Computed values

dhcp Co
functional: DFT-PBEsol
volume per atom: 10.4 Å3/atom
expt.: Co (Fm-3m): volume = 11.13 Å³/atom (291 K, diffraction)

BiSb3S6, atomically thin sheet, on the lattice of BiSb3Se6
functional: HSE06@PBE
theoretical direct gap E_g,dir: 1.625 eV

yttrium aluminum nitride (Y2Al3N5) (Immm, #71)
functional: DFT (LDA)
remark: doubtful: it includes the strain energy of another functional's geometry
enthalpy of formation: -1.46 eV atom⁻¹

Cd4SSe2Te (Pmm2, #25)
functional: PW91
electron effective mass m*: 0.06 mₑ

hafnium zirconium oxide (HfZr2O6) (I4/mmm, #139)
functional: DFT-PBEsol
elastic stiffness c33: 564.1 GPa
elastic stiffness c44: 69.41 GPa

intermetallic WMoNi2 (Pmm2, #25), +1.6% biaxial strain in the (100) plane
functional: DFT-PBEsol
volume per atom: 13.1 Å3/atom

magnesium cadmium zinc oxide (MgCdZn4O6) (Cm, #8)
functional: vdW-DF2
direction-averaged hole mass m_h (harmonic mean): 0.631 mₑ

Nb2CS MAX phase (P63/mmc)
functional: DFT-PBE
theoretical bandgap energy: 0.00 eV
expt.: band gap = 0 eV (a metal, no gap)

MgGeN2 (P3m1, #156), +2% biaxial strain in the (0001) plane
functional: DFT-PBEsol
volume per atom: 12.3 Å3/atom

In3GaP2As2 (P-4m2)
functional: PET-OMAD-S (machine-learned potential)
B_0: 62 GPa

L12 Ag3Au (Pm-3m, #221)
functional: PBEsol+SOC
remark: doubtful
average electron speed at the Fermi level: 9.825 10⁵ m/s

intermetallic SrZn2 (P6/mmm, #191), at 3 GPa
functional: RPBE
theoretical bandgap energy: 0.00 eV

intermetallic Ru2Al3 (P63/mmc, #194)
functional: PW91
DOS within ~0.2 eV of E_F: 0.496 states/eV per atom

yttrium rhodium silicide (YRh2Si2) (I4/mmm, #139), at 6 GPa
functional: revTPSS
DOS within ~0.2 eV of E_F: 0.389 states/eV per atom

intermetallic CoCuAl3 (I4mm, #107), +2% biaxial strain in the (001) plane
functional: DFT-PBEsol
volume per atom: 13.0 Å3/atom

nevskite (BiSe), +1.6% biaxial strain in the (0001) plane
functional: PBE+D3(BJ)
unit-cell parameter a: 4.285 Å
cell length c: 22.18 Å
theoretical density: 8.134 g cm⁻³
mean nearest-neighbour (NN) spacing: 2.946 Å
minimum first-shell distance around Se: 2.883 Å
longest Se bond length in the first coordination shell: 3.100 Å
expt.: unstrained BiSe (P-3m1): a = 5.99 Å (298 K); unstrained BiSe (hexagonal, P-3m1): density = 8.4 g/cm³

In7P4As3 (Cm, #8)
functional: PBE+D3(BJ)
remark: doubtful: the gap is so narrow that the bands may be inverted
electron effective mass m*: 0.02 mₑ

RhAl3 (P4/mmm)
functional: DFT-PBE
DOS within ~0.2 eV of E_F: 0.394 states/eV per atom

yavapaiite-type BaGeP2O8 (C2/m), -1% uniaxial strain along [100]
functional: DFT-PBEsol
longest P bond length in the first coordination shell: 1.565 Å
mean transverse strain ε_trans: 0.139 %

hafnium zirconium titanium oxide (Hf2ZrTiO8) (C2/m, #12), -2.25% biaxial strain in the (001) plane
functional: PET-OMAD-S+D3(BJ) (machine-learned potential)
total energy per atom referenced to zero strain: 11.52 meV per atom
mean in-plane stress σ_∥ (positive = tensile): -6.761 GPa

SrMnCO2 (Pmmm, #47), +1% uniaxial strain along [100]
functional: DFT-r2SCAN
DOS within ~0.4 eV of E_F: 0.148 states/eV per atom
highest spin magnetic moment among all atomic sites: 2.631 μB

cadmium zinc selenide (CdZnSe2) (R3m, #160)
functional: MACE-MPA-0 (machine-learned potential)
volume per atom: 26.8 Å3/atom

Sr2CaTi2O7 (I4mm), +2.25% biaxial strain in the (100) plane, other dimensions held
functional: revPBE
electron effective mass m*: 0.64 mₑ

Mg6S5Se (P3m1, #156)
functional: DFT (LDA)
volume per atom: 22.4 Å3/atom